Simulation summary

When Fr2NbSeCl5 (I4mm) (-1.5% uniaxial strain along [001]) is calculated with r²SCAN (remark: without LO-TO splitting), the top zone-centre optical mode is 341 cm-1.
We ran PET-OMAD-S (machine-learned potential) on Sr2AuBi (#225) and found that its Voigt–Reuss–Hill shear modulus is 21.77 GPa, its modulus of elasticity (Hill average) is 55.03 GPa, its elastic stiffness coefficient c11 is 78.85 GPa, its elastic stiffness coefficient c12 is 18.83 GPa, its elastic stiffness coefficient c44 is 17.53 GPa and its Poisson's ratio (Hill) is 0.264.
We ran GGA-PBEsol on NbOs3 (Pm-3m) and found that its electronic density of states near the Fermi level (within about 0.2 eV) is 1.044 states/eV per atom and its mean Fermi speed is 4.958 10⁵ m/s.
When KRbNaInF6 (#216) is calculated with GGA-PBEsol, the ε_s is 18.7.
When ordered CdS0.6Te0.4 (#119) (ε_[001] = -2.25%, uniaxial) is calculated with LAK, the calculated lowest direct band-gap energy E_dir is 1.212 eV.
When CoPd3Ni8 (#12) is calculated with EAM (force field), the B_0 is 156 GPa.
When WC-type ZrSe (#187) is calculated with GGA-PBEsol, the highest zone-center phonon frequency of the computed cell is 254.4 cm-1.
We ran r²SCAN on TaVGe (#74) and found that its volume is 15.0 Å³ per atom.
We ran PBEsol+D3(BJ) on rutile GeO2 (uniaxial ε_[001] = +1.6%, ε_⊥ = 0) and found that its strain-induced change in total energy is 4.079 meV atom⁻¹ and its uniaxial stress σ (positive in tension) is 8.536 GPa.
When AgAlSe2 (#115) (biaxial ε_∥ = -1.5%, (001) plane) is calculated with RS-DDH, the calculated lowest direct band-gap energy E_dir is 1.845 eV. When unstrained AgAlSe2 (I-42d) is measured, the band gap is 2.55 eV.
We ran r²SCAN+D3(BJ)+SOC on BaRh2Sb2 (I4/mmm) and found that its formation energy per atom is -0.76 eV atom⁻¹.
We ran GGA-PBEsol on LaTaO4 (#36) (ε_biax = -3.6% in the (010) plane, all other strains zero) and found that its strain-induced change in total energy is 55.23 meV atom⁻¹ and its mean in-plane stress σ_∥ (positive = tensile) is -19.85 GPa.
When PdAgZn (#107) is calculated with PET-OMAD-S (machine-learned potential), the B_0 is 135 GPa.
When HfTaPt4 (#65) is calculated with WC, the electronic density of states near the Fermi level (within about 0.4 eV) is 0.403 states/eV per atom.
We ran WC on Ta3Pd (#223) and found that its electronic density of states near the Fermi level (within about 0.2 eV) is 1.030 states/eV per atom.
When 3R-NbSe2 (biaxial ε_∥ = +0.5%, (0001) plane) is calculated with GFN1-xTB (tight binding) (remark: doubtful: it relaxed to a cell whose proportions differ from the given one's by over 8%), the volume is 17.8 Å³ per atom. In the lab, unstrained NbSe2 (R3m) shows a volume of 21.62 Å³/atom (diffraction).
We ran r²SCAN+rVV10 on La2NiN2 (I4/mmm) and found that its calculated band gap is 0.00 eV.
When CoIr3Sb4Te4 (#146) (biaxial ε_∥ = +2.4%, (0001) plane) is calculated with GGA-PBEsol (remark: without LO-TO splitting), the top zone-centre optical mode is 222 cm-1.
When YNiCuZn (#160) is calculated with HSE06, the volume is 17.1 Å³ per atom.
When VW2 (#139) is calculated with HISS, the volume is 14.7 Å³ per atom.
We ran PET-OMAD-S (machine-learned potential) on AuCu4 (#87) and found that its lowest zone-centre optic mode frequency (negative when imaginary) is 120.6 cm-1.
We ran LDA on WV2S6 (#148) and found that its electronic density of states near the Fermi level (within about 0.2 eV) is 0.649 states/eV per atom.
When LaPdGeO (#129) is calculated with HSE06, the electronic density of states near the Fermi level (within about 0.2 eV) is 0.197 states/eV per atom.
We ran MS2 on PbTe (P63/mmc) (+1.6% uniaxial strain along [11-20], other dimensions held) (remark: doubtful: the gap is so narrow that the bands may be crossed or inverted) and found that its calculated lowest direct band-gap energy E_dir is 0.092 eV. Measurements on unstrained PbTe (rocksalt, Fm-3m) find a smallest direct gap of 0.32 eV (300 K, direct).